First-principles data

Compound & Space group & System & Theory & Result & experiment \\
\hline
WRu$_2$Cu & Fm$\bar{3}$m & - & PBEsol & D(E) averaged from about 0.2 eV below to about 0.2 eV above E$_F$ 1.067 states/eV per atom; ⟨v$_F$⟩ 3.146 10⁵ m/s; isotropic shear modulus μ (Hill approximation) 78.78 GPa; Young's modulus (Voigt–Reuss–Hill average) 216.9 GPa; elastic stiffness constant C$_{11}$ 328.4 GPa; elastic stiffness constant C$_{12}$ 275.5 GPa & - \\
BaCdSnO$_4$ & Pmc2$_1$ & - & DD-PBE0 & calculated E$_{gap}$ 3.74 eV & - \\
B2NP & P-4m2 & -1.2% biaxial strain in the (110) plane & GFN1-xTB (tight binding) & total energy per atom referenced to zero strain 4.015 meV/atom; ⟨σ$_∥$⟩ (tension positive) -6.218 GPa & - \\
NaLiSO$_4$ (lithium sodium sulfate) & I$\bar{4}$ & - & r²SCAN & electron effective mass 0.60 m_e & - \\
Ca$_4$Ru & Pm$\bar{3}$m & - & HSE06 & wavenumber of the lowest-lying optical phonon at the Brillouin zone centre (negative if imaginary) 56.73 cm-1 & - \\
LiBiF$_6$ (lithium hexafluorobismuthate) & P312 & - & HSE06 & volume 13.6 A^3/atom & LiBiF6 (R-3): volume 13.55 Å³/atom (diffraction) \\
BaZnIn$_3$ & I4mm & - & HSE06 & formation enthalpy -0.43 eV per atom & - \\
TaPt & Cmcm & +1.5% biaxial strain in the (010) plane & r²SCAN & lattice parameter along the a axis 2.844 angstrom; unit-cell parameter b 10.24 angstrom; cell parameter along the c axis 4.640 angstrom; crystal density 18.48 g/cm3; mean NN distance 2.685 angstrom; minimum distance from Ta to its nearest neighbors 2.685 angstrom & - \\